First-principles data

GGA-PBE gives MnFeCo2 (P4/mmm) a formation enthalpy of -0.06 eV atom⁻¹.

revPBE+U+D3(BJ)-ATM predicts that ordered Mg0.75Zn0.25O (P4/mmm) has a calculated bandgap of 3.22 eV.

GGA-PBE gives BaPd2P2 (P4/mmm) a mean atomic volume of 21.0 Å3/atom.

GGA-PBEsol gives YTaO4 (P-4m2) (on the lattice of InTaO4) a lowest optical-branch frequency at the BZ center (negative for an imaginary mode) of -144.5 cm^-1.

PBE+D3(BJ) gives Ca2Sb2Te5 (P-3m1) a density of 5.639 g/cm³, a mean distance to the closest neighbouring atom of 3.069 Å, a length of lattice vector a of 4.345 Å, a c-axis lattice parameter of 17.32 Å and a Ca-site bond length averaged over the 6 nearest neighbours of 3.126 Å.

GGA-PBE predicts that Ge (P43212) (+0.75% uniaxial strain along [110]) has a ΔE vs. the undeformed cell of 0.350 meV atom⁻¹ and a σ (uniaxial, tension positive) of 0.707 GPa.

r²SCAN predicts that WTi2 (I4/mmm) has a density of states N(E) averaged over approximately E_F ± 0.2 eV of 1.584 states/eV per atom and a ⟨v_F⟩ of 2.835 10⁵ m/s.

GGA-PBE predicts that WP (tungsten monophosphide) (P6_3/mmc) (external pressure of 10 GPa) has a density of 12.68 g/cm³, a mean distance to the closest neighbouring atom of 2.439 Å and a minimum distance from W to any other atom of 2.439 Å. In the lab, WP (Pnma) at ambient pressure shows a density of 12.4 g/cm³.

DFT-LDA gives CdSc2S4 (C2) a calculated bandgap of 2.17 eV. Experiment gives CdSc2S4 (spinel, Fd-3m) an optical gap of 2.3 eV (optical absorption).

DFT-LDA predicts that TiO2 (titania) (P3_221) has a calculated direct gap E_g,dir of 3.348 eV. In experiments on TiO2 (anatase, I41/amd), the smallest direct gap is 3.98 eV (experiment quoted from earlier work).

CHGNet 0.3.0 (machine-learned potential) gives FeNbO4 (iron orthoniobate) (Cmmm) (biaxial ε_∥ = +1%, (001) plane) (remark: not the ground state) a mean atomic volume of 11.7 Å3/atom. Experimentally, unstrained FeNbO4 (P2/c) has a volume of 10.82 Å³/atom (diffraction).

GGA-PBE predicts that MoSeTe (P-6m2) (remark: doubtful) has a hole effective mass (harmonic mean over directions) of 0.982 m₀.